DFT results

When NbMoSn2 (space group #13) is calculated with r²SCAN, the E_form is -0.04 eV/atom.
We ran r²SCAN+U on chromium orthovanadate (CrVO4) (space group #76) and found that its average volume per atom is 10.0 Å^3/atom. Measurements on CrVO4 (Cmcm) find a volume of 11.38 Å³/atom (diffraction).